Computed values

crystal & symmetry & case & method & remark & result & lab value \\
\hline
Hf2SnSSe5 & P3m1 & (0001)-plane biaxial strain: -1% & rev-vdW-DF2 & doubtful: the gap is so narrow that the bands may be inverted & hole mass (harmonic mean over directions) 0.268 m_e & - \\
KLiIrCl6 & P312 & - & GGA-PBEsol & - & magnetic moment 0.11 μB per atom & - \\
Au2LiSb & P4/mmm & - & LDA & doubtful: it relaxed to a cell whose proportions differ from the given one's by over 8% & volume 17.8 Å³ per atom & - \\
RhCo2Ni2Al5 & P4/mmm & - & HSE & - & theoretical band gap 0.00 eV & - \\
bcc Mo & - & (111)-plane biaxial strain: -2.25% & AM05 & - & density of states within about 0.2 eV of the Fermi level 0.603 states/eV per atom; mean Fermi velocity 8.245 10⁵ m/s; energy relative to the unstrained cell 21.50 meV/atom; mean in-plane stress, positive in tension -10.23 GPa & - \\
HfNbGaC & P-6m2 & keeping the TiNbGaC lattice & HSEsol & - & density of states within about 0.2 eV of the Fermi level 0.190 states/eV per atom & - \\
WRu3CoSi5 & P4mm & - & GGA-PBEsol & - & theoretical band gap 0.00 eV & - \\
Ag3Ir2Co5 & P3m1 & - & GGA-PBEsol & - & formation energy 0.23 eV per atom & - \\
FeB-type ZrGe & - & (001)-plane biaxial strain: -2.25% & r²SCAN & - & density of states within about 0.2 eV of the Fermi level 0.203 states/eV per atom; energy relative to the unstrained cell 17.25 meV/atom; mean in-plane stress, positive in tension -6.808 GPa & - \\
GeSe2 & P3_121 & - & HSE & - & theoretical smallest direct gap 2.192 eV; hole mass (harmonic mean over directions) 0.821 m_e & GeSe2 (P21/c): band gap = 2.5 eV (crystalline) \\
Zr4CrAlN2 & P-6m2 & - & r²SCAN & doubtful & volume 15.7 Å³ per atom & - \\
PdSnSe4 & C2/m & input structure in space group P-1 & rev-vdW-DF2 & - & shear modulus (Hill average) 19.35 GPa; Young's modulus (Hill average) 50.40 GPa; energy relative to the C2/m structure 0.00 meV/atom; Poisson's ratio (Hill average) 0.302 & - \\
La3TiSb5 & P6_3/mcm & uniaxial strain ε = -3% along [11-20] & GGA-PBEsol & - & uniaxial stress, positive in tension -3.226 GPa & - \\
LiNa2VSe4 & I-42m & - & PET-OMat-S+D3(BJ) (machine-learned potential) & - & volume 24.0 Å³ per atom & - \\
Cd3Pb3S2Se4 & P3m1 & - & GGA-PBEsol & doubtful & electron effective mass 0.32 electron masses & - \\
C9H5N & P-1 & - & rVV10 & doubtful & electron effective mass 2.03 electron masses & - \\
MgScTi4Co6 & I4/mmm & - & GGA-PBEsol & - & lattice constant a 4.175 Å; lattice constant c 18.10 Å; density 6.466 g/cm³; mean distance to the nearest neighbour 2.511 Å; shortest distance from Co to its first shell of neighbours 2.442 Å; longest distance from Co to its first shell of neighbours 2.952 Å & - \\
Ti2Pt3S3Se7 & P3m1 & at 4 GPa & r2SCAN+D3(BJ) & - & volume 19.2 Å³ per atom & - \\
Sr2Ca2Sb2S & I4/mmm & on the lattice of Sr2Ca2Sb2Se & r²SCAN & - & theoretical smallest direct gap 1.520 eV & - \\
ordered In0.75Ga0.25Sb & P4/mmm & - & PET-MAD-S 1.6 (machine-learned potential) & - & elastic constant C44 15.45 GPa; Poisson's ratio (Hill average) 0.291; longitudinal speed of sound in a polycrystal 3.546 km/s; transverse speed of sound in a polycrystal 1.925 km/s; elastic Debye temperature 213.1 K & - \\
CaN6 & Fddd & (100)-plane biaxial strain: -1.2% & SevenNet-0 (machine-learned potential) & - & volume 13.5 Å³ per atom & - \\
MgIn2SnO6 & P-3m1 & on the lattice of MgGa2SnO6 & HSE06+D3 & - & onset of strong absorption (10 per μm) 4.176 eV; reflectance at 589 nm 10.47 %; refractive index at 589 nm 1.957; extinction coefficient at 589 nm 0.000; refractive index at 193 nm 1.942; extinction coefficient at 193 nm 0.404 & - \\
Ge4Si7C & P3m1 & (0001)-plane biaxial strain: +0.75% & GGA-PBEsol & - & volume 19.6 Å³ per atom & - \\
D1a WNi4 & - & - & r²SCAN & - & volume 11.4 Å³ per atom & volume = 11.67 Å³/atom (diffraction) \\